Within r2SCAN, cubic Fe4P6ON12 in I-43m, #217 is found to have a volume of 11.4 Å³ per atom.
hexagonal LiLa3SiS7 in P63, #173 was studied in r2SCAN, where its volume equals 22.5 Å³ per atom.
rhombohedral TlLaS2 in R-3m, #166 was studied in r2SCAN+rVV10, where its volume equals 28.8 Å³ per atom.
Within r2SCAN, monoclinic CsKPbO3 in C2/c, #15 is found to have a volume of 20.7 Å³ per atom.
Within r2SCAN, monoclinic Sc5Ni2Ga5 in C2/m, #12 is found to have a volume of 17.3 Å³ per atom.
Within r2SCAN+U, orthorhombic Ba2YCr3O7 in Pmmm, #47 is found to have a volume of 13.5 Å³ per atom.
Rh2CuAl4 in P4/mmm was studied in r2SCAN, where its volume equals 14.6 Å³ per atom.
Experimentally, CuCr2O7·2H2O (P21/c) has a volume of 11.31 Å³/atom (diffraction). monoclinic CuCr2O7·2H2O in P21/c, #14 was studied in r2SCAN+rVV10, where its volume equals 10.5 Å³ per atom.